Simulation summary

orthorhombic Ag$_3$Mo$_4$ (Fmmm, #69)
functional: vdW-DF2
remark: doubtful: it includes the strain energy of another functional's geometry
formation enthalpy: 0.55 eV/atom

Pd5Ag (C2/m)
functional: PET-OMat-S (machine-learned potential)
formation enthalpy: -0.02 eV/atom

Sr2TaO4 (I4/mmm)
functional: r2SCAN meta-GGA
formation enthalpy: -3.09 eV/atom

monoclinic HgI$_4$Nb (C2/m, #12)
functional: vdW-DF-cx
remark: doubtful: it relaxed to a cell whose proportions differ from the given one's by over 8%
formation enthalpy: -0.75 eV/atom

orthorhombic Al$_4$IrNi$_2$Ru (Pmm2, #25)
functional: WC
remark: doubtful: it includes the strain energy of another functional's geometry
formation enthalpy: -0.74 eV/atom

trigonal S$_2$TiV (P312, #149)
functional: r2SCAN-L
remark: doubtful: it includes the strain energy of another functional's geometry
formation enthalpy: -1.24 eV/atom

orthorhombic AgCuGeHgTe$_4$ (Ama2, #40)
functional: N12
remark: doubtful: it includes the strain energy of another functional's geometry
formation enthalpy: -0.04 eV/atom

tetragonal FePd$_3$ (I4/mmm, #139)
functional: HSE06 hybrid DFT
remark: doubtful: it includes the strain energy of another functional's geometry
formation enthalpy: -0.33 eV/atom
expt.: FePd3 (Pm-3m): formation enthalpy -63.99 kJ/mol (high-temperature direct synthesis calorimetry)

trigonal Ba$_2$PbS$_3$ (P$\bar{3}$m1, #164)
functional: HSE06 hybrid DFT
formation enthalpy: -1.70 eV/atom

orthorhombic InNi$_3$Sn$_2$ (Cmcm, #63)
functional: SCAN
remark: doubtful: it includes the strain energy of another functional's geometry
formation enthalpy: -0.19 eV/atom

tetragonal LuO$_4$Sb (I4$_1$/amd, #141)
functional: SCAN
formation enthalpy: -2.43 eV/atom

rhombohedral tin(IV) selenide (R$\bar{3}$m, #166)
functional: DFT-LDA
remark: doubtful: it includes the strain energy of another functional's geometry
formation enthalpy: -0.31 eV/atom
expt.: SnSe2 (P-3m1): formation enthalpy -124.7 kJ/mol (298 K)